Simulation summary

DFT (PBEsol) gives Cd2SnGeO6 in R3 an atomic volume of 11 Å³ per atom.

PET-OMat-S (machine-learned potential) predicts that MoN in P63/mmc (-1.6% biaxial strain in the (10-10) plane) has an atomic volume of 10 Å³ per atom. Measurements on unstrained MoN (P63mc) find a volume of 10.01 Å³/atom (diffraction).

DFT (PBEsol) gives B20 manganese silicide (-0.75% (001) biaxial strain) an atomic volume of 11 Å³ per atom. As measured, unstrained MnSi (P213) has a volume of 11.82 Å³/atom (diffraction).

PET-OMat-S (machine-learned potential) gives CrCoBr4 in Cmmm (2 GPa) an atomic volume of 23 Å³ per atom.

rev-vdW-DF2 predicts that h-boron nitride in P6_3/mmc ([11-20] axis strained uniaxially by -3%) has an atomic volume of 9 Å³ per atom. Experimentally, unstrained BN (P63/mmc) has a volume of 9.04 Å³/atom (diffraction).

PET-MAD-S 1.6 (machine-learned potential) predicts that TiTa2Nb3N6 in P3m1 has an atomic volume of 11 Å³ per atom.

DFT (PBEsol) predicts that FeZnB8 in C2/m has an atomic volume of 8 Å³ per atom.

MACE-MPA-0 (machine-learned potential) gives SnWO5 in I4mm (at 2 GPa) an atomic volume of 19 Å³ per atom.

DFT (PBEsol) predicts that SiSn in I-4m2 (2 GPa) has an atomic volume of 20 Å³ per atom.

PET-OMat-S (machine-learned potential) predicts that BaIn2Al2 in Imm2 (+1.2% (001) biaxial strain) has an atomic volume of 28 Å³ per atom.

rev-vdW-DF2 gives InB3N4 in P-6m2 an atomic volume of 12 Å³ per atom.

MACE-MPA-0 (machine-learned potential) gives Ca2IrO4 in Cmce an atomic volume of 13 Å³ per atom. Measurements on Ca2IrO4 (P-62m) find a volume of 11.70 Å³/atom (diffraction).

PW91 gives CdZn3O4 in Cm an atomic volume of 13 Å³ per atom.

DFT (PBEsol) gives Ba2HfTiO6 in Fm-3m (remark: doubtful: the cells may differ in a second way, such as a distortion that only some of them made, so their differences needn't come from the stated change) an atomic volume of 13 Å³ per atom.

r2SCAN meta-GGA gives Ga5PSb4 in P4/mmm (at 1.5 GPa) an atomic volume of 21 Å³ per atom.

MACE-MPA-0 (machine-learned potential) predicts that ZrGeO4 (zirconium orthogermanate) in P-4m2 has an atomic volume of 11 Å³ per atom. Measurements on ZrGeO4 (I41/a) find a volume of 10.41 Å³/atom (diffraction).

MACE-MPA-0 (machine-learned potential) gives Hf3N2O3 in Cmcm ([001] axis strained uniaxially by +1.5%) an atomic volume of 14 Å³ per atom.

MACE-MPA-0 (machine-learned potential) gives Cd3HgSe4 in R-3m an atomic volume of 24 Å³ per atom.

PET-OMat-S+D3(BJ) (machine-learned potential) gives α-quartz silicon dioxide an atomic volume of 13 Å³ per atom. In experiments on SiO2 (P3221), the volume is 12.57 Å³/atom (diffraction).

MACE-MPA-0 (machine-learned potential) predicts that CrNb2N3 in I4/mmm (remark: not the ground state) has an atomic volume of 10 Å³ per atom.

EAM (force field) gives FePt2Ni4 in R-3m (-0.8% biaxial strain in the (0001) plane) an atomic volume of 12 Å³ per atom.

DFT (PBEsol) gives TiAl (titanium monoaluminide) in I4_1/amd an atomic volume of 16 Å³ per atom.

SevenNet-l3i5 (machine-learned potential) gives Sr2HfSnO6 in P4/mmm an atomic volume of 14 Å³ per atom.

DFT (PBE) gives InGaPBi in P3m1 an atomic volume of 30 Å³ per atom.